DFT results

[PBE] ZrMo₃Fe₃Si₆ [Cmm2] (remark: not the ground state): V/N = 14.4 A^3/atom
[PBE] Mn₆ZnGe [P4/mmm], with the lattice vectors of Mn₆SnGe: DOS within ~0.2 eV of EF = 1.327 states/eV per atom, spin polarization near EF = -18.64 %, maximum atom-resolved spin moment = 2.382 μB
[PET-MAD-S 1.6 (machine-learned potential)] CdSiN₂ [R3m], +1% biaxial strain in (0001), no Poisson relaxation: lowest q = 0 optical phonon frequency ν_opt (minus sign if imaginary) = 128.1 cm^-1
[PBEsol] FePdAs₂Se₂ [P2₁]: shortest Se nearest-neighbour distance = 2.324 angstrom, longest Se bond length in the first coordination shell = 2.584 angstrom
[HSE06] Rb₅CuSe₃ [P6̄2m], +3% (112̄0) biaxial strain: calculated electronic band gap = 1.18 eV
[revPBE] Al₂B₄N₅P [Amm2]: DOS within ~0.4 eV of EF = 0.126 states/eV per atom
[PBE] LaNO₄ [I4₁/amd]: V/N = 12.6 A^3/atom
[PBE] zinc-blende AlAs [F-43m], +3% uniaxial strain along [001]: theoretical density = 3.550 g/cc, average nearest-neighbor distance ⟨dNN⟩ = 2.493 angstrom, shortest Al nearest-neighbour distance = 2.493 angstrom, longest Al bond length in the first coordination shell = 2.493 angstrom, mean ε_trans = -0.910 %; vs experiment: unstrained AlAs (zincblende, F-43m): density 3.76 g/cm³
[PBEsol] tetragonal CsO₂, under an applied pressure of 2 GPa: calculated electronic band gap = 0.00 eV
[PBEsol] Ba₄HfSnO₈ [C2/m] (remark: doubtful): hole effective mass mh* harmonically averaged over directions = 1.629 m_e
[PBE] Ti3V2CN4 [R3m] (remark: doubtful: it includes the strain energy of another functional's geometry): heat of formation = -1.49 eV atom⁻¹
[RPBE] VPtS₄ [P2/m]: total magnetic moment per atom = 0.18 μ_B/atom
[PBEsol] Ta₃NbS₈ [Pmm2] (remark: doubtful: it includes the strain energy of another functional's geometry): heat of formation = -1.12 eV atom⁻¹
[r2SCAN] Pt₂AlO₄ [Fd3̄m] (remark: without LO-TO splitting): highest phonon wavenumber at q = 0 (without LO–TO splitting) = 628 cm^-1
[r2SCAN] Au₃In₂Ag [C2/m], under an applied pressure of 6 GPa (remark: doubtful: two programs disagree under PBEsol): longest Au bond length in the first coordination shell = 3.501 angstrom, volumetric strain = -6.669 %
[PET-OMAD-S (machine-learned potential)] RbCuO [I4/mmm]: V/N = 21.4 A^3/atom; vs experiment: volume 22.04 Å³/atom (diffraction)
[LDA (VWN)] L12 MnNi3 [Pm-3m], +2% uniaxial strain along [111]: total magnetic moment per atom = 1.11 μ_B/atom; vs experiment: unstrained Ni0.75Mn0.25 (Pm-3m): saturation moment per atom 1.02 μB (atomically ordered)
[PBE] NiO [R-3m]: calculated electronic band gap = 0.91 eV; vs experiment: band gap 4.0 eV (powder, O K-edge x-ray emission and absorption)
[revPBE] CuCr₄FeS₈ [F4̄3m]: DOS within ~0.4 eV of EF = 0.304 states/eV per atom, spin polarization near EF = 76.24 %, maximum atom-resolved spin moment = 2.909 μB; vs experiment: ordered moment 3.06 μB (powder, for Fe, neutron diffraction)
[optB86b-vdW] Ti4Cr2AlSn [R-3m]: DOS within ~0.2 eV of EF = 0.513 states/eV per atom
[SevenNet-l3i5 (machine-learned potential)] Mg₂ScNbO₆ [P4/mmm] (remark: without LO-TO splitting): highest phonon wavenumber at q = 0 (without LO–TO splitting) = 793 cm^-1
[PBEsol] BaSrTi₂O₆ [Amm2]: lattice parameter along the a axis = 7.856 angstrom, lattice constant b = 5.594 angstrom, lattice parameter c = 5.606 angstrom, theoretical density = 5.617 g/cc, average nearest-neighbor distance ⟨dNN⟩ = 2.067 angstrom
[RPBE] Zr₃AlC₂ MAX phase: DOS within ~0.4 eV of EF = 0.300 states/eV per atom
[PBEsol] InGa₂N₃ [Cmc2₁]: conduction-band effective mass = 0.11 m_e
[WC] LaCrGe₂ [Cmcm], shear strain of +3.38% between the [100] and [001] directions: total magnetic moment per atom = 0.85 μ_B/atom
[r2SCAN] SnGePb₄ [P3m1], under an applied pressure of 1.5 GPa: DOS within ~0.2 eV of EF = 0.182 states/eV per atom
[PBEsol] La₂Se₂HI [Pmm2], +2% (100) biaxial strain: calculated electronic band gap = 0.22 eV
[LDA] Ru₆Ge₂Si [P6̄]: V/N = 13.7 A^3/atom
[LDA] ZrSSe, two-dimensional structure (remark: doubtful): electron affinity = 5.37 eV
[optB88-vdW] Re₂Se₃Te [P3m1]: calculated electronic band gap = 0.00 eV
[PBEsol] NbV₄C₃ [P6₃/mmc], under an applied pressure of 5 GPa: V/N = 10.4 A^3/atom
[PET-OMat-S (machine-learned potential)] Mn₂AlAs₃ [P6̄m2] (remark: without LO-TO splitting): highest phonon wavenumber at q = 0 (without LO–TO splitting) = 276 cm^-1